- Cs2Na2PBr (P4mm, #99), point defect Pb_Na, doped with 25% lead: HSE06 (remark: doubtful) calculated widest DOS gap near the Fermi level EF 0.692 eV
- LaYNb2O8 (C2, #5), point defect Re_Nb (site 2 of 2), site fraction 1/4: HSE06@PBE calculated widest DOS gap near the Fermi level EF 2.294 eV, calculated energy gap between occupied and unoccupied states 2.278 eV, M_tot per cell 2 Bohr magnetons, max. atomic spin moment ms 1.349 Bohr magnetons
- LaTeF (P4/nmm, #129), point defect As_Te, site fraction 1/8: LDA (remark: doubtful: the moment doesn't fit the electron count, so bands are partly filled on this k-mesh) calculated widest DOS gap near the Fermi level EF 0.349 eV, calculated energy gap between occupied and unoccupied states 0.000 eV
- ZrSiC2 (R3m), neutral C-on-Si antisite, 28-atom cell: LDA calculated widest DOS gap near the Fermi level EF 0.814 eV, calculated energy gap between occupied and unoccupied states 0.814 eV
- rocksalt RbH, point defect Vac_H⁰, 32-site supercell: HSE06@PBE calculated widest DOS gap near the Fermi level EF 2.612 eV, calculated energy gap between occupied and unoccupied states 0.953 eV, M_tot per cell 1 Bohr magnetons, max. atomic spin moment ms 0.015 Bohr magnetons; vs experimental value: undoped RbH (Fm-3m): band gap = 4.91 eV (powder, optical transmission)
- Ga2NbSbO8 (Cm, #8): HSE06@PBE calculated widest DOS gap near the Fermi level EF 4.238 eV, calculated energy gap between occupied and unoccupied states 4.238 eV
- Li5CuCl6 (P3m1, #156): vdW-DF calculated widest DOS gap near the Fermi level EF 2.326 eV, calculated energy gap between occupied and unoccupied states 2.326 eV
- YAlO3 (Imma, #74): r²SCAN calculated widest DOS gap near the Fermi level EF 4.948 eV, calculated energy gap between occupied and unoccupied states 4.948 eV
- GaAl2N3 (Cmc21), S substituting for N (next to 2 Al and 2 Ga), 1 in 18: PBEsol+D3(BJ) calculated widest DOS gap near the Fermi level EF 3.098 eV, calculated energy gap between occupied and unoccupied states 0.000 eV; vs experimental value: GaAl2N3 (alloy, P63mc): band gap = 4.87 eV (film, optical transmittance and reflectance)
- ordered GaP0.5As0.5 (Cm, #8), point defect Sn_Ga (site 5 of 6), doped with 5.56% tin: PBEsol calculated widest DOS gap near the Fermi level EF 0.900 eV, calculated energy gap between occupied and unoccupied states 0.000 eV; vs experimental value: undoped GaP0.5As0.5 (alloy, F-43m): band gap = 2.0 eV (300 K)
- wurtzite AgBr: PBEsol calculated widest DOS gap near the Fermi level EF 0.909 eV, calculated energy gap between occupied and unoccupied states 0.909 eV; vs experimental value: AgBr (phase not stated): band gap = 2.7 eV (single crystal, 4.2 K, indirect)
- ordered Ga1.5Al0.5O3 (R3, #146), point defect Vac_Ga⁰ (site 3 of 3), 40-site supercell: PW91 calculated widest DOS gap near the Fermi level EF 3.142 eV, calculated energy gap between occupied and unoccupied states 0.000 eV; vs experimental value: Ga1.5Al0.5O3 (alloy, monoclinic beta, C2/m): band gap = 5.15 eV (film, XPS energy loss onset)
- rutile-type NiF2, ε_biaxial = -0.8%, strain plane (001): PBE calculated widest DOS gap near the Fermi level EF 1.614 eV, calculated energy gap between occupied and unoccupied states 1.614 eV; vs experimental value: unstrained NiF2 (P42/mnm): band gap = 9.0 eV
- ordered In0.5Ga0.5S0.25Se0.75 (P3m1, #156): HSE06+D3(BJ)-ATM calculated widest DOS gap near the Fermi level EF 1.177 eV, calculated energy gap between occupied and unoccupied states 1.177 eV
- La2O3 (C2/m, #12), point defect N_O (12-fold site), 1-in-15 doping, with -4.5% equibiaxial strain parallel to (11-20): HSE06 (remark: doubtful) calculated widest DOS gap near the Fermi level EF 2.112 eV; vs experimental value: undoped La2O3 (P-3m1): band gap = 6.0 eV (indirect, approximate)
- TiSiC2 (R3m, #160), point defect Si_Ti⁰, biaxially strained by -1% in the (0001) plane (ordered-cell indices), supercell of 64 atoms: HSE06 calculated widest DOS gap near the Fermi level EF 2.192 eV, calculated energy gap between occupied and unoccupied states 2.192 eV